Calculated properties

Compound	Space group	Case	Theory	Theoretical band gap [eV]	expt.
AlLiO2	P4_12_12, no. 92	(001) facet, 4.7 Å film	PBE+D3	3.5	-
ordered Hf0.5Zr0.5Se2	C2/m, no. 12	atomically thin sheet, 1 layer	HSE06@PBE	1.2	-
MgO	Fm-3m, no. 225	-	DFT (PBE)	4.7	band gap 7.8 eV (rock-salt, approximate)
ordered MgS0.5Se0.5	R-3m, no. 166	-	revPBE+D3(BJ)	1.9	-
AlO4P	I-4, no. 82	(100) facet, 7.6 Å film	HSE06@PBE	5.6	bulk AlO4P (phase not stated): optical gap 8.1 eV
ScAu2In	Fm-3m	(110) surface, 9.5 Å film	DFT (PBEsol)	0.0	-
NiAs-type PtSn	P6_3/mmc, no. 194	(11-20) facet, 4.1 Å film	DFT (r2SCAN)	0.0	bulk PtSn (B8_1, P63/mmc): band gap 0 eV (a metal, no gap)
CuPt-ordered GaP0.5As0.5	R3m, no. 160	(11-20) facet, 7.8 Å film	DFT (PBEsol)	1.0	bulk GaP0.5As0.5 (alloy, F-43m): band gap 2.0 eV (300 K)
zinc-blende GaP	F-43m	-	HSE06@PBE	2.2	band gap 2.26 eV (cubic, 300 K)
CN2Ta2W	Amm2, no. 38	(010) facet, 18.4 Å film	DFT (PBEsol)	0.0	-
CuAuSn	I4/mmm	(001) surface, 6.4 Å film	DFT (r2SCAN)	0.0	-
Al2C2TiW3	P3m1, no. 156	(11-20) facet, 7.5 Å film	DFT (PBEsol)	0.0	-
TiO2(B)	C2/m	(100) surface, 17.3 Å film	hybrid DFT (HSE06)	4.5	TiO2 (TiO2 (B), C2/m): band gap 3.0 eV (n-type)
MoS2Te2W	Cm, no. 8	atomically thin sheet, 1 layer	LAK	1.4	-
ordered Si0.5Ge0.5	Cm, no. 8	-	DFT (PBE)	0.5	Si0.5Ge0.5 (alloy, amorphous): optical gap 1.43 eV (film, hydrogenated a-Si,Ge:H, about 50 at.% Ge, magnetron sputtered, Tauc plot)
α-CsCl	Pm-3m	-	HSE06@PBE	6.6	band gap 8.3 eV
ZnCdCu2F8	I422	-	hybrid DFT (HSE06)	5.0	-
AlBP2	Cm, no. 8	-	PBE0	2.7	-
AsGa3Sb2	Imm2, no. 44	(010) facet, 6.4 Å film	DFT (PBE)	0.2	-
C2TaTi	P4/mmm, no. 123	(110) facet, 10.9 Å film	LDA (VWN)	0.0	-
Mg2Be4P3N	Cm	(010) surface, 3.5 Å film	HSE06@PBE	3.2	-
BeF2	P6_222, no. 180	(10-11) facet, 10.0 Å film	hybrid DFT (HSE06)	8.4	-
Cu2InO4Sc	P-3m1, no. 164	(11-20) facet, 8.1 Å film	hybrid DFT (HSE06)	1.7	-
PdIn2	-	(010) film, about 7 Å thick ({100} on the underlying tetragonal axes)	DFT-LDA	0.0	-